Computed values

## Rb2TeCl4I2 in No. 87
PBEsol results
elastic constant C13: 6.91 GPa
elastic constant C33: 14.80 GPa
elastic constant C44: 4.93 GPa
Poisson's ratio (Hill average): 0.291
longitudinal speed of sound in a polycrystal: 1.984 km/s
transverse speed of sound in a polycrystal: 1.078 km/s

## Ti2Mo5Co in No. 47, +3% [100] uniaxial strain, lateral dimensions fixed
r2SCAN results
density of states within about 0.2 eV of the Fermi level: 0.721 states/eV per atom
spin polarisation near the Fermi level: 16.13 %
largest spin moment on one atom: 1.581 μB
energy relative to the unstrained cell: 14.34 meV/atom
uniaxial stress, positive in tension: 9.885 GPa

## Cd2ZnTe3 in P3m1
MACE-MPA-0 (machine-learned potential) results
elastic constant C44: 11.42 GPa
Poisson's ratio (Hill average): 0.335
longitudinal speed of sound in a polycrystal: 3.178 km/s
transverse speed of sound in a polycrystal: 1.582 km/s
elastic Debye temperature: 162.5 K

## Be2CuInTe4 in No. 121
MS2 results
hole mass (harmonic mean over directions): 0.266 m_e

## orthorhombic InS
HSE06 results
theoretical band gap: 1.64 eV
experiment: band gap 1.9 eV (orthorhombic)

## ZrSe2, freestanding sheet
r2SCAN results
mean in-plane Young's modulus of the sheet: 68.07 N/m

## Ca2IrO4 in Cmce, at 8 GPa
PBEsol results
volume: 11.9 Å³/atom
experiment: Ca2IrO4 (P-62m) at ambient pressure: volume 11.70 Å³/atom (diffraction)

## PdPtSn2S6 in No. 8
rev-vdW-DF2 results
formation energy: -0.42 eV/atom

## Ag7AuIn2Sb in No. 8
rMS-RPBEl results
remark: doubtful: it includes the strain energy of another functional's geometry
formation energy: -0.05 eV/atom

## Y2ScZn6Al6 in Fmmm, +1.2% uniaxial strain along [001]
r2SCAN+rVV10 results
volume: 17.7 Å³/atom

## La4SbP2Se in No. 10
r2SCAN results
lattice constant a: 7.562 Å
lattice constant b: 4.372 Å
lattice constant c: 7.645 Å
density: 5.695 g/cm³
mean distance to the nearest neighbour: 3.057 Å
β of the conventional cell: 109.3 °

## Zr5Se4 in No. 87
r2SCAN results
density of states within about 0.2 eV of the Fermi level: 0.629 states/eV per atom